Simulation summary

- YMoF6 in No. 148: r²SCAN+U bandgap pressure coefficient αP 385 meV/GPa, calculated hydrostatic deformation potential of the gap (dE_g/dlnV) -1.45 eV, calculated change in the smallest direct energy gap per unit volumetric strain -0.34 eV, fractional change in magnetic moment per fractional change in volume -0.01, bulk modulus of elasticity 3.8 GPa
- Fe2Mo3O8 in Cmc21: r²SCAN+U bandgap pressure coefficient αP -18.0 meV/GPa, calculated hydrostatic deformation potential of the gap (dE_g/dlnV) 3.21 eV, calculated change in the smallest direct energy gap per unit volumetric strain 3.30 eV, fractional change in magnetic moment per fractional change in volume 0.05, bulk modulus of elasticity 178 GPa; vs experimental value: Fe2Mo3O8 (P63mc): bulk modulus = 138.4 GPa (295 K, synchrotron powder XRD in a diamond anvil cell)
- TlFeTeO6 in P-31c: r²SCAN+U bandgap pressure coefficient αP 46.7 meV/GPa, calculated hydrostatic deformation potential of the gap (dE_g/dlnV) -6.60 eV, calculated change in the smallest direct energy gap per unit volumetric strain -6.50 eV, fractional change in magnetic moment per fractional change in volume -0.02, bulk modulus of elasticity 141 GPa
- Ba2Mg3F10 in C2/m: r²SCAN bandgap pressure coefficient αP 94.8 meV/GPa, calculated hydrostatic deformation potential of the gap (dE_g/dlnV) -7.25 eV, calculated change in the smallest direct energy gap per unit volumetric strain -7.53 eV, bulk modulus of elasticity 76.5 GPa
- MnP4O12 in No. 4: r²SCAN+U bandgap pressure coefficient αP 97.0 meV/GPa, calculated hydrostatic deformation potential of the gap (dE_g/dlnV) -2.56 eV, fractional change in magnetic moment per fractional change in volume 0.09, bulk modulus of elasticity 26.4 GPa
- Ba2HfTiO6 in No. 225: r²SCAN bandgap pressure coefficient αP 18.6 meV/GPa, calculated hydrostatic deformation potential of the gap (dE_g/dlnV) -3.27 eV, calculated change in the smallest direct energy gap per unit volumetric strain -3.27 eV, bulk modulus of elasticity 176 GPa
- Sr2SnTe3 in No. 71: r²SCAN+rVV10 bandgap pressure coefficient αP -29.1 meV/GPa, calculated hydrostatic deformation potential of the gap (dE_g/dlnV) 1.14 eV, calculated change in the smallest direct energy gap per unit volumetric strain 0.73 eV, bulk modulus of elasticity 39.2 GPa
- Mg2HgS3 in Fdd2: r²SCAN bandgap pressure coefficient αP 54.7 meV/GPa, calculated hydrostatic deformation potential of the gap (dE_g/dlnV) -3.23 eV, calculated change in the smallest direct energy gap per unit volumetric strain -3.23 eV, bulk modulus of elasticity 59.1 GPa
- Ga3AlP4 in P-43m: r²SCAN bandgap pressure coefficient αP -16.3 meV/GPa, calculated hydrostatic deformation potential of the gap (dE_g/dlnV) 1.44 eV, calculated change in the smallest direct energy gap per unit volumetric strain 1.86 eV, bulk modulus of elasticity 88.3 GPa
- HgCd(SeCN)4 in No. 82: r²SCAN bandgap pressure coefficient αP -180 meV/GPa, calculated hydrostatic deformation potential of the gap (dE_g/dlnV) 1.09 eV, calculated change in the smallest direct energy gap per unit volumetric strain 1.89 eV, bulk modulus of elasticity 6.1 GPa
- MgCdSe2 in No. 8: r²SCAN+rVV10 bandgap pressure coefficient αP 63.5 meV/GPa, calculated hydrostatic deformation potential of the gap (dE_g/dlnV) -3.31 eV, calculated change in the smallest direct energy gap per unit volumetric strain -3.31 eV, bulk modulus of elasticity 52.1 GPa
- Na3Fe(CO3)(PO4) in P21/m: r²SCAN+U bandgap pressure coefficient αP 27.4 meV/GPa, calculated hydrostatic deformation potential of the gap (dE_g/dlnV) -1.92 eV, calculated change in the smallest direct energy gap per unit volumetric strain -1.92 eV, fractional change in magnetic moment per fractional change in volume 0.01, bulk modulus of elasticity 69.9 GPa
- cobalt(II) sulfate in No. 152: r²SCAN+U bandgap pressure coefficient αP 8.7 meV/GPa, calculated hydrostatic deformation potential of the gap (dE_g/dlnV) -0.24 eV, calculated change in the smallest direct energy gap per unit volumetric strain -0.41 eV, fractional change in magnetic moment per fractional change in volume 0.02, bulk modulus of elasticity 27.5 GPa
- szaibelyite (Mg2[B2O4(OH)](OH)): r²SCAN bandgap pressure coefficient αP 69.8 meV/GPa, calculated hydrostatic deformation potential of the gap (dE_g/dlnV) -7.23 eV, calculated change in the smallest direct energy gap per unit volumetric strain -7.18 eV, bulk modulus of elasticity 103 GPa
- BYF in No. 12: r²SCAN bandgap pressure coefficient αP 26.5 meV/GPa, calculated hydrostatic deformation potential of the gap (dE_g/dlnV) -2.33 eV, calculated change in the smallest direct energy gap per unit volumetric strain -1.90 eV, bulk modulus of elasticity 88.0 GPa
- La3CrS6 in No. 58: r²SCAN bandgap pressure coefficient αP -46.8 meV/GPa, calculated hydrostatic deformation potential of the gap (dE_g/dlnV) 3.62 eV, calculated change in the smallest direct energy gap per unit volumetric strain 3.82 eV, fractional change in magnetic moment per fractional change in volume 0.33, bulk modulus of elasticity 77.5 GPa